Computed values

Task: estimate the PET-OMat-S (machine-learned potential) result for AlBP2 (space group R3m) (+1% uniaxial strain along [0001]) (remark: without LO-TO splitting).
Answer: highest-frequency Γ mode without LO–TO splitting 692 cm-1

Q: What does LDA give for LiCu2BiS4 (space group I-42m) (+0.75% biaxial strain in the (001) plane)?
A: The average DOS within approximately ±0.2 eV of the Fermi level is 0.451 states/eV per atom.

Q: What does r²SCAN give for TiPdAuIn intermetallic (space group F-43m)?
A: The mass per unit volume is 11.27 g/cm^3, the mean NN distance is 2.815 Å, the lattice constant a is 6.501 Å and the mean distance d_avg of the 8 nearest atoms from the Au site is 2.815 Å.

Task: estimate the rVV10 result for ordered HfSe1.5Te0.5 (space group Cm) (at 2 GPa).
Answer: average DOS within approximately ±0.2 eV of the Fermi level 0.117 states/eV per atom

Q: What does HSEsol give for Ag5In intermetallic (space group P-62m)?
A: The theoretical Eg is 0.00 eV.

Q: What does PET-OMat-S (machine-learned potential) give for β-cristobalite-type germanium(IV) oxide (space group I-42d) (+1% biaxial strain in the (001) plane)?
A: The volume per atom is 16.9 Å³ per atom.
In the lab, unstrained GeO2 (P42/mnm) shows a volume of 9.26 Å³/atom (diffraction).

Q: What does PET-OMAD-S (machine-learned potential) give for In5Ga2AsSb6 (space group R3m)?
A: The E_f is -0.09 eV atom⁻¹.

Task: estimate the HISS result for AlO (space group I4/mmm).
Answer: maximum zone-centre phonon frequency ω_max of the modelled cell 771.4 cm-1

Task: estimate the MS2 result for vanadium rhodium antimonide (VRhSb) (space group F-43m).
Answer: average DOS within approximately ±0.2 eV of the Fermi level 0.511 states/eV per atom, mean Fermi velocity ⟨vF⟩ 2.955 10⁵ m/s, spin polarization P close to the Fermi level 98.95 % and largest on-site spin moment 1.054 μ_B

Task: estimate the HISS result for LiScSTe (space group P3m1) (on the lattice of LiLuSTe).
Answer: theoretical direct gap Eg,dir 2.844 eV

Q: What does r²SCAN give for palmierite-type Ba3P2O8 (+6.75% shear strain between [1-100] and [11-20])?
A: The theoretical Eg is 5.91 eV.

Q: What does MACE-MPA-0 (machine-learned potential) give for hafnium ruthenium carbide (Hf2Ru6C) (space group Fm-3m)?
A: The Voigt–Reuss–Hill shear modulus is 90.10 GPa, the Hill Young's modulus EH is 240.7 GPa, the elastic stiffness coefficient c11 is 318.7 GPa, the elastic stiffness coefficient c12 is 207.7 GPa, the elastic stiffness coefficient c44 is 124.7 GPa and the VRH Poisson's ratio is 0.336.

Task: estimate the PET-OMAD-S (machine-learned potential) result for scheelite strontium tungsten oxide.
Answer: K0 70 GPa
Measurements on it find a bulk modulus of 63 GPa (scheelite, powder, ADXRD in diamond-anvil cell).

Q: What does PET-OMAD-S (machine-learned potential) give for NbPdSi (space group Pnma) (remark: without LO-TO splitting)?
A: The highest-frequency Γ mode without LO–TO splitting is 378 cm-1.

Task: estimate the HISS+SOC result for barium tungsten sulfide (BaW2S6) (space group C2/m).
Answer: K0 53 GPa

Q: What does vdW-DF3-opt2 give for Ga4PAsSb2 (space group Pmm2) (-0.75% uniaxial strain along [010])?
A: The lowest Γ-point phonon frequency excluding acoustic modes (imaginary reported as negative) is 52.95 cm-1.